Simulation summary

MACE-MPA-0+D3(BJ) (machine-learned potential) gives NdHI2 (R3m) (remark: not the ground state) a volume of 27.8 Å³/atom.
DFT (PBEsol) predicts that triclinic Ag₂CdSiSeTe₃ (P1) (P1-type order, 42% pairs of dissimilar atoms) has a volume of 29.1 Å³/atom.
r2SCAN+D3(BJ) predicts that rhombohedral AgAu₃Ga₄O₈ (R3̄m) has a hole mass (harmonic mean over directions) of 0.375 m_e.
DFT (r2SCAN) predicts that monoclinic CuAsSe₄ (C2/m) has a density of states within about 0.2 eV of the Fermi level of 0.476 states/eV per atom.
HISS predicts that cubic TmCd₃ (Pm3̄m) has a calculated band gap of 0.00 eV.
DFT (r2SCAN) predicts that monoclinic Ta₂IrNi₈ (C2/m) (ε_biax = +1.5% in the (001) plane, all other strains zero) has a density of states within about 0.4 eV of the Fermi level of 1.012 states/eV per atom, an energy relative to the unstrained cell of 9.233 meV/atom and a mean in-plane stress, positive in tension of 7.820 GPa.
DFT-LDA predicts that Co2Ag3Al3 (P4/mmm) has a density of states within about 0.2 eV of the Fermi level of 0.514 states/eV per atom, a spin polarisation near the Fermi level of 5.99 % and a largest spin moment on one atom of 0.315 μB.
DFT (r2SCAN) gives V3Ir3Ge2Si (P-62m) (on the lattice of Nb3Ir3Ge2Si) a net magnetic moment of 0.67 μB/atom.
vdW-DF-cx gives hexagonal LuAu₂ (P6/mmm) a calculated band gap of 0.00 eV.
DFT (r2SCAN) predicts that orthorhombic NbNi (Pmma) has a formation energy of -0.13 eV/atom. Experimentally, NbNi (phase not stated) has a formation enthalpy of -45.2 kJ/mol.
r2SCAN+D3(BJ) predicts that triclinic C₁₃H₁₂N₂O₂ (P1̄) (+0.8% (001) biaxial strain) has a volume of 9.3 Å³/atom. When unstrained C13H12N2O2 (P-1) is measured, the volume is 10.06 Å³/atom (298 K, diffraction).
DFT-LDA gives PbCd2SnSe4 (Pmmm) a volume of 24.3 Å³/atom.